Q: What does r²SCAN give for B2BaH8 [R-3]?
A: The E_f is -0.45 eV/atom.

Task: estimate the GW (G₀W₀@r²SCAN) result for Ba2CsLaO4 [Cmmm].
Answer: calculated band gap 3.96 eV

Task: estimate the anisotropic Eliashberg theory in PBEsol result for CuThTl [P63mc].
Answer: Tc obtained by solving the anisotropic Eliashberg equations 0.0 K

Task: estimate the DD-r²SCANH with spin-orbit coupling result for Ag3C6IrN6 [Cm].
Answer: offset of the lowest direct gap above the band gap computed with DD-r²SCANH 0.07 eV

Task: estimate the r²SCAN result for Be2NiZn [Fm-3m].
Answer: density ρ 6.11 g cm⁻³, formation energy ΔEcp relative to the most competing phases 95 meV/atom, atomization energy per atom 3.62 eV/atom and N(EF) 0.29 per eV per atom

Q: What does r²SCAN+D4 give for ordered I0.5Cl0.5O2 [C2/c]?
A: The net magnetization is 0.00 Bohr magnetons per atom.

Task: estimate the r²SCAN result for Sc2(SeO3)3·3H2O [R3c].
Answer: calculated band gap 5.07 eV

Task: estimate the r²SCAN result for B2Li3O6Sc [P-3].
Answer: atomic volume 9.4 A^3/atom
Measurements on B2Li3O6Sc (P21/c) find a volume of 9.69 Å³/atom (293 K, diffraction).

Q: What does r²SCAN+rVV10, averaged at 300 K give for Br5MgMn [P1]?
A: The average hole effective mass is 3.60 m_e.

Task: estimate the mBJ result for CdLi2SnTe4 [I-4].
Answer: calculated TB-mBJ direct–fundamental bandgap difference ΔEg 0.15 eV

Q: What does a learned potential, Reuss's bound at 300 K, on a structure that the potential relaxed and DFT didn't give for PdSiY [Pnma]?
A: The bulk modulus in the Reuss approximation at 300 K computed with a machine-learned force field is 119.2 GPa.

Q: What does r²SCAN+rVV10 give for Li2O4S [I4/m]?
A: The low-frequency dielectric constant is 3.7.